DFT results

Compound, Space group, Case, expt., Theory, Remark, Result
Eu3Ni4In4, No. 217, -, -, GGA-PBEsol, -, enthalpy of formation -0.36 eV per atom
RbInTe2, -, "(101)-cut slab, approx. thickness 8 Å, Cs instead of the outermost Rb", -, GGA-PBEsol, -, CBM depth below vacuum 3.12 eV
NiAs-type PtSn, -, "Ag-on-Pt substitution (Ag_Pt), 12.5% Ag doping", -, r²SCAN, -, density of states N(E) averaged over approximately EF ± 0.4 eV 0.373 states/eV per atom
Li2HCl, No. 166, "(10-10)-oriented surface, 6.7 Å thick film", -, PBE+D3(BJ), -, CBM depth below vacuum 1.32 eV
ordered Sc0.8In0.2N, No. 139, "(110)-oriented surface, 6.8 Å thick film", -, r²SCAN, -, specific surface energy 1.26 J m⁻²
C15 HfFe2, No. 227, -, -, revPBE, -, density of states N(E) averaged over approximately EF ± 0.4 eV 0.769 states/eV per atom; spin polarisation near the Fermi level -7.38 %; highest spin magnetic moment among all atomic sites 1.939 μB
ordered FeGe0.5Si0.5, No. 4, -, -, SevenNet-0 (machine-learned potential), -, lowest zone-centre optic mode frequency (negative when imaginary) 100.8 cm-1
NiCuAl2, No. 123, -, -, AM05, -, density of states N(E) averaged over approximately EF ± 0.4 eV 0.234 states/eV per atom
Tl2Al2P2SbAs, Pm, -, -, GGA-PBE, -, "density of states N(E) averaged over approximately EF ± 0.4 eV 0.148 states/eV per atom; energy of mixing ΔE_mix (reference states: TlAlPAs and TlAlPSb, both in space group P3m1) 7.096 meV atom⁻¹"
MgCdAl3GaO8, No. 160, -, -, GGA-PBEsol, -, enthalpy of formation -2.59 eV per atom
Pb2ZrTiO6, No. 25, "F-on-O substitution (F_O) (next to 2 Ti), 1 out of 24", -, HSEsol, "doubtful: the moment doesn't fit the electron count, so bands are partly filled on this k-mesh", theoretical width of the largest electronic gap close to EF 3.176 eV; theoretical energy separation between the highest filled and lowest empty states 0.000 eV; net spin magnetisation per cell 0.750 μB; highest spin magnetic moment among all atomic sites 0.197 μB
ordered Cd0.8Zn0.2Te, No. 44, -, "Cd0.8Zn0.2Te (alloy, F-43m): band gap 1.57 eV (300 K, optical transmission cut-on)", HSE06@PBE, -, theoretical bandgap energy 1.32 eV
YLuCl6, No. 5, "ultrathin sheet, 2-layer slab", -, PBE+D3(BJ), -, cleaving energy 0.16 J m⁻²
ordered Zr1.5Ti0.5N, No. 38, "(010)-oriented surface, 3.8 Å thick film", -, GGA-PBE, -, work function 3.52 eV
ordered Sc0.875In0.125N, No. 12, -, -, SevenNet-0 (machine-learned potential), -, B0 189 GPa
AlB3N4, P-6m2, -, -, PET-MAD-S 1.6 (machine-learned potential), doubtful: it includes the strain energy of another functional's geometry, "energy of mixing ΔE_mix (reference states: BN and AlN, both in space group P-6m2) 641.2 meV atom⁻¹"
ZnAl6SiN8, No. 6, "neutral N vacancy (V_N) (site 6 of 6), supercell size: 32 atoms, reference: pure elements", -, GGA-PBE, -, defect formation energy 5.82 eV
NaBiSn2O6, R3, -, -, MACE-MPA-0 (machine-learned potential), -, B0 109 GPa
Bi2Se, No. 164, "Mo-on-Bi substitution (Mo_Bi) (site 2 of 4), 12.5% Mo doping", -, GGA-PBEsol, doubtful, spin polarisation near the Fermi level 15.66 %
SiO2, C2221, "(110) surface, 4.4 Å film", "SiO2 (amorphous): mean surface energy 0.259 J/m² (296 K, surface enthalpy, dried precipitated silica gel, heat of solution calorimetry)", non-SCC DFTB (tight binding), -, specific surface energy 0.71 J m⁻²
Ge3C, No. 156, "(11-20)-oriented surface, 5.4 Å thick film", -, GGA-PBEsol, -, specific surface energy 0.54 J m⁻²
θ-TaN, -, "(11-20)-oriented surface, 10.2 Å thick film", -, PET-OMat-S (machine-learned potential), -, specific surface energy 2.56 J m⁻²
AuAlSn2, No. 164, "(11-20)-oriented surface, 9.0 Å thick film", -, GGA-PBEsol, -, density of states N(E) averaged over approximately EF ± 0.2 eV 0.369 states/eV per atom
NbWMo2S8, Pmm2, "Bi substituting for S (next to 1 Mo and 2 Nb), 1 in 16", -, MACE-MPA-0 (machine-learned potential), doubtful: it includes the strain energy of another functional's geometry, substitution energy E_sub 1.69 eV
ordered Sn0.5Si0.5O2, No. 113, "(100)-oriented surface, 8.9 Å thick film", -, HSE06@PBE, -, theoretical bandgap energy 3.72 eV
B-phase VO2, -, "(100)-oriented surface, 11.5 Å thick film", -, GGA-PBEsol, doubtful: it includes the strain energy of another functional's geometry, specific surface energy 0.89 J m⁻²
TaTiSi2, No. 166, -, -, GGA-PBEsol, -, density of states N(E) averaged over approximately EF ± 0.4 eV 0.551 states/eV per atom
hexagonal La2O3, No. 164, "N-on-O substitution (N_O) (6-fold site), 1 out of 18", -, GGA-PBE, -, lattice constant a 3.951 Å; c-axis lattice parameter 6.204 Å; average bond length at the dopant site (6 nearest neighbors) 2.779 Å; per-atom volume change ΔV/V0 0.598 %
ordered W0.75Mo0.25Si2, No. 71, "(010)-oriented surface, 7.9 Å thick film", -, vdW-DF-cx, -, density of states N(E) averaged over approximately EF ± 0.2 eV 0.616 states/eV per atom
NiAgCu2, No. 11, "(010)-oriented surface, 4.0 Å thick film", -, GGA-PBEsol, -, theoretical bandgap energy 0.00 eV
ZnSnN2, No. 187, "neutral Zn on the Sn site (Zn_Sn), supercell size: 32 atoms, reference: pure elements", -, MACE-MPA-0 (machine-learned potential), -, defect formation energy 0.00 eV
Sn2SiGeO8, P1, -, -, PBE+D3, -, electron effective mass m* 0.58 m_e